Computed values

When ScRh2CuB (P4/mmm, tetragonal) is calculated with r²SCAN, the theoretical band-gap energy is 0.0 eV.
When TaNbV4 (F-43m, cubic) (at the lattice parameters of ZrNbV4) is calculated with GGA-PBEsol, the density of electronic states g(E) within roughly 0.2 eV on either side of the Fermi level is 1.639 states/eV per atom.
When r-boron nitride (uniaxial strain ε = +2% along [11-20]) is calculated with r2SCAN+rVV10 (remark: without LO-TO splitting), the top zone-centre optical mode is 1338 cm^-1. When unstrained BN (rhombohedral, ABC stacking, R3m) is measured, the highest zone-centre phonon is 1366 cm⁻¹ (powder, Raman spectroscopy).
When CaPdGeSi2 (I4mm, tetragonal) is calculated with LDA, the atomic volume is 18 Å^3/atom.
When YRuIn5 (P4/mmm, tetragonal) is calculated with PET-MAD-S 1.6 (machine-learned potential) (remark: without LO-TO splitting), the top zone-centre optical mode is 204 cm^-1.
We ran r2SCAN+D3(BJ) on CaAuAgSiGe (C222_1, orthorhombic) and found that its density of electronic states g(E) within roughly 0.4 eV on either side of the Fermi level is 0.274 states/eV per atom.
When silicon ditelluride (Ibam, orthorhombic) is calculated with vdW-DF-cx, the theoretical band-gap energy is 0.0 eV.
When KRb4CuO2Se (P4/mmm) is calculated with PBEsol+U (remark: doubtful), the hole eff. mass (directional harmonic avg.) is 2.091 m0.
We ran BLYP on MgZrRu4 (F-43m, cubic) and found that its density of electronic states g(E) within roughly 0.2 eV on either side of the Fermi level is 1.291 states/eV per atom.
When GaAl5N6 (P31m, trigonal) is calculated with PET-OMAD-S+D3(BJ) (machine-learned potential), the atomic volume is 10 Å^3/atom.
We ran MACE-MPA-0 (machine-learned potential) on MgAg2SiSSe3 (Cm, monoclinic) and found that its bulk modulus B is 48 GPa.
When PdCu5 (P-62m, hexagonal) (at the lattice parameters of PdZn5) is calculated with r²SCAN, the resistivity ρ at 300 K is 5 μΩ cm.